Q: What does MACE-MPA-0 (machine-learned potential) give for NaRhPtBi (F4̄3m)?
A: The atomic volume is 18.4 Å³ per atom.

Task: estimate the SCAN result for Si4C3Ge (Amm2).
Answer: atomic volume 12.6 Å³ per atom

Q: What does PBE+D3(BJ) give for BiSb₃SeTe₅ (Cm) (-4.5% biaxial strain in the (100) plane, other dimensions held)?
A: The computed band gap is 0.00 eV.

Q: What does PBE give for Al₂B₃N₅ (R3m) (+3% uniaxial strain along [0001])?
A: The harmonic average of the effective mass of holes over crystal directions is 1.071 m₀.

Q: What does PBE give for GePbCSn (P3m1)?
A: The DOS near EF (about ±0.2 eV) is 0.313 states/eV per atom.

Q: What does r2SCAN give for MgCu₃O₄ (P3m1)?
A: The DOS near EF (about ±0.2 eV) is 0.923 states/eV per atom.

Task: estimate the PBE+D3(BJ) result for VMoS₂Se₂ (P6̄m2) (at 3 GPa).
Answer: lattice parameter a 3.175 Å, c-axis length 11.87 Å, theoretical density 5.910 g/cm^3, mean nearest-neighbour (NN) spacing 2.423 Å, minimum first-shell distance around Se 2.445 Å and d_max from Se to its first coordination shell 2.445 Å

Task: estimate the B3LYP result for KF (Fm-3m) (at 12 GPa).
Answer: computed Eg (direct) 9.799 eV
In experiments on KF (Fm-3m) at ambient pressure, the band gap is 10.8 eV.

Task: estimate the PBEsol result for PtAuIn₄ (R3̄m) (+2.25% biaxial strain in the (0001) plane).
Answer: atomic volume 22.8 Å³ per atom

Task: estimate the PBE result for Ba₂TiMoO₆ (P4/mmm).
Answer: DOS near EF (about ±0.2 eV) 0.260 states/eV per atom

Task: estimate the r2SCAN result for zinc metastannate (C2/m).
Answer: Debye temperature derived from elastic moduli 411.5 K

Task: estimate the HSEsol result for Ta₂Nb₄AsP₅ (Cm).
Answer: computed band gap 0.00 eV